Calculated properties

Calculations on C4H5NO4Te (P-1, triclinic) with rVV10 yield a B_0 of 13 GPa.
Calculations on Sr2MgPBi (P4/mmm, tetragonal) with PET-MAD-S 1.6 (machine-learned potential) yield a B_0 of 37 GPa.
With DFT (PBEsol), we obtain for NiWSb2 (P63/mmc, hexagonal) a B_0 of 145 GPa.
Calculations on LaOs2Ge2 (I4/mmm) with r2SCAN meta-GGA yield a B_0 of 135 GPa.
Calculations on 3R-YCuO2 with DFT (PBEsol) yield a B_0 of 128 GPa.
With SG4, we obtain for Ac2NOCl (P3m1, trigonal) a B_0 of 64 GPa.
With WC, we obtain for MgCu2HfTe4 (I-42m) a B_0 of 54 GPa.
With MACE-MPA-0 (machine-learned potential), we obtain for ordered TiFeCoAl0.5Ga0.5 (P-4m2, tetragonal) a B_0 of 187 GPa.
Calculations on YRhP (I41md, tetragonal) with PET-OMat-S (machine-learned potential) yield a B_0 of 136 GPa.
Calculations on Pd2AlSi (P21/c, monoclinic) with PET-MAD-S 1.6 (machine-learned potential) yield a B_0 of 139 GPa.
Calculations on ZrTa3 (Fm-3m) (on the lattice of TiTa3) with HSE06 hybrid DFT yield a B_0 of 212 GPa.
Calculations on CsOsF6 (R-3m) with DFT (PBEsol) yield a B_0 of 15 GPa.
Calculations on dimolybdenum boride (Mo2B) (P-31m, trigonal) with SevenNet-l3i5 (machine-learned potential) yield a B_0 of 293 GPa. Experiment gives Mo2B (I4/mcm) a bulk modulus of 310 GPa (powder, XRD in a diamond anvil cell to 40 GPa).
With PET-OMat-S (machine-learned potential), we obtain for Ag2CdSnSe4 (Aem2, orthorhombic) a B_0 of 40 GPa.
With r2SCAN meta-GGA, we obtain for Mn3Co (P63/mmc, hexagonal) (at 2 GPa) a B_0 of 314 GPa.
Calculations on Ti5WCo4 (P4/mmm, tetragonal) (at 4 GPa) with r2SCAN meta-GGA yield a B_0 of 208 GPa.
Calculations on NaAgRuCl6 (P312) with MACE-MPA-0 (machine-learned potential) yield a B_0 of 14 GPa.
Calculations on Ca4BiSe2Cl (I4/mmm, tetragonal) with MACE-MPA-0 (machine-learned potential) yield a B_0 of 39 GPa.
With r2SCAN meta-GGA, we obtain for niobium carbide (NbC) (Immm, orthorhombic) a B_0 of 312 GPa. In the lab, NbC (Fm-3m) shows a bulk modulus of 281 GPa (powder, synchrotron X-ray diffraction in a diamond anvil cell to 38 GPa).
Calculations on ScTiMn4 (P4/mmm, tetragonal) with PET-OMat-S (machine-learned potential) yield a B_0 of 108 GPa.
With DFT-LDA, we obtain for LiHfPd2 (Fm-3m, cubic) (on the lattice of MgHfPd2) a B_0 of 105 GPa.
Calculations on Sc4NO3 (Pm-3m, cubic) with HSE06 hybrid DFT yield a B_0 of 203 GPa.
Calculations on Nb6MnAl (Pm-3) with HSE06 hybrid DFT yield a B_0 of 193 GPa.
With HSE06 hybrid DFT, we obtain for thallium astatide (TlAt) (Fm-3m, cubic) a B_0 of 14 GPa.
With DFT (PBEsol), we obtain for Na2Se (P63/mmc) a B_0 of 27 GPa.
With r2SCAN meta-GGA, we obtain for hexagonal Mn3Sn (P63/mmc, hexagonal) (at 2 GPa) a B_0 of 69 GPa. Experimentally, Mn3Sn (hexagonal kagome, antiferromagnetic, P63/mmc) at ambient pressure has a bulk modulus of 64.5 GPa (single crystal, 300 K, resonant ultrasound spectroscopy).
With PET-OMat-S (machine-learned potential), we obtain for Ca2YFe3O8 (P4/mmm, tetragonal) a B_0 of 131 GPa.
With DFT (PBEsol), we obtain for BaCuSi2 (Cmcm, orthorhombic) a B_0 of 71 GPa.
With r2SCAN meta-GGA, we obtain for Ti6CoAg (I4/mmm, tetragonal) a B_0 of 131 GPa.
Calculations on Rb2NaBi (P63/mmc) with HSE06 hybrid DFT yield a B_0 of 12 GPa.
With DFT (PBEsol), we obtain for Ti2TaAl (P4/mmm, tetragonal) a B_0 of 134 GPa.
With SevenNet-0 (machine-learned potential), we obtain for PbBiPO6 (P312, trigonal) a B_0 of 107 GPa.